First-principles data

crystal	space group	case	expt.	theory	remark	result
Rb3CoH6	Fm-3m	neutral Rb vacancy (12-fold site), 40-atom cell	-	DSH	doubtful	computed widest gap near the Fermi level 4.285 eV
Heusler NbNi2Ga	Fm-3m	-	-	PBEsol	-	density of states within about 0.2 eV of the Fermi level 0.613 states/eV per atom; mean Fermi velocity 3.265 10⁵ m/s
trigonal Al₂AsGaN₂	P3m1	-	-	LDA	-	density of states within about 0.4 eV of the Fermi level 0.136 states/eV per atom
monoclinic K₂PtTe₂	C2/m	Sb at the Te position, substituted fraction x = 1/14	-	HISS	-	computed widest gap near the Fermi level 0.914 eV; computed gap between filled and empty levels 0.914 eV; net spin moment of the cell 1 μB; largest spin moment on one atom 0.290 μB
hexagonal AlB₄Mg	P6/mmm	Ag at the Mg position, substituted fraction x = 1/4	-	r²SCAN	-	substitution energy 2.2 eV
Cd2SnSiO6	R3	neutral Cd-on-Sn antisite, 40-atom cell	-	GW (G0W0 from r²SCAN)	doubtful	computed widest gap near the Fermi level 1.500 eV
trigonal CI₂Y₂	P3̄m1	-	-	optB86b-vdW	-	electron effective mass 0.42 m_e
ScCuAlSn	Pmmm	-	-	HSE06	-	computed band gap 0.0 eV
Cu2ZnO4	C2/c	neutral Cu-on-Zn antisite, 28-atom cell	-	r²SCAN	-	net spin moment of the cell 1 μB; largest spin moment on one atom 0.628 μB
ZnMnSiO5	P-1	neutral Si vacancy, 32-atom cell, from the pure elements	-	r²SCAN	not the ground state; doubtful	formation energy 13.3 eV
hexagonal InMg₇	P6̄m2	Sn at the Mg position (site 2 of 3), 2.38% Sn-doped	-	r²SCAN	-	density of states within about 0.4 eV of the Fermi level 0.392 states/eV per atom
tetragonal GaN₄PZn₂	I4̄	(100) slab, 6.7 Å slab	-	r²SCAN	doubtful: the cell's symmetry or starting geometry may have kept it from a lower structure	surface energy 3.0 J/m2
monoclinic Ge₄HfTi	C2/m	Ta at the Ti position, substituted fraction x = 1/6	-	rev-vdW-DF2	doubtful: it includes the strain energy of another functional's geometry	substitution energy 0.4 eV
tetragonal Ag₃Au₁₂Ga	P4/mmm	neutral Au-on-Ag antisite defect (site 1 of 2), 32-atom cell, μi = μi(pure element)	-	PET-MAD-S 1.6 (machine-learned potential)	-	formation energy 0.1 eV
monoclinic Ag₂AlCu₃	P2/m	-	-	LDA	doubtful: it includes the strain energy of another functional's geometry	formation energy 0.0 eV/atom
tetragonal AgInS₄Zn₂	I4̄2m	Hg at the Zn position, substituted fraction x = 1/10	undoped Ag0.5In0.5ZnS2 (alloy): optical gap 1.95 eV (solid solution of ZnS and AgInS2)	evGW0@PBEsol	-	computed widest gap near the Fermi level 1.680 eV; computed gap between filled and empty levels 1.680 eV
rhombohedral AgCu₃	R3̄m	(112̄0) slab, 6.6 Å slab	-	AM05	doubtful	density of states within about 0.2 eV of the Fermi level 0.268 states/eV per atom
monoclinic CdTe₅Zn₄	Cm	-	-	SCAN+rVV10	-	hole mass (harmonic mean over directions) 0.196 m_e
InGaN2	Amm2	Pb substituting for In (site 2 of 3), 1 in 8	In0.5Ga0.5N (alloy, wurtzite, P63mc): band gap 1.75 eV (film, 295 K, optical absorption)	HSE06	-	computed widest gap near the Fermi level 0.896 eV; computed gap between filled and empty levels 0.000 eV
orthorhombic HC₂N₃	Cmc2₁	(110) slab, 7.7 Å slab	-	HSE12s	-	computed smallest direct gap 4.947 eV
kesterite Cu2ZnSnSe4	I-4	As substituting for Sn, 1 in 5	undoped Cu2ZnSnSe4 (tetragonal, I-4): band gap 1.0 eV	sX-LDA	-	computed widest gap near the Fermi level 0.276 eV; computed gap between filled and empty levels 0.170 eV; net spin moment of the cell 1 μB; largest spin moment on one atom 0.142 μB
rhombohedral CdCl₆MnNa₂	R3	neutral Na vacancy (site 1 of 2), 30-atom simulation cell	-	r²SCAN	-	mean outward shift of the defect site's first shell of neighbours 0.027 Å; largest shift of a host atom 0.214 Å
tetragonal Co₄Fe	I4/m	-	-	PBEsol+DMFT	-	largest lasting moment of a d shell in the paramagnet 2.282 μB; largest instantaneous moment of a d shell 2.613 μB
cubic IrTiV₂	F4̄3m	Nb at the vanadium position (next to 4 Ti and 4 V), substituted fraction x = 1/16	-	r²SCAN+rVV10	-	substitution energy 0.2 eV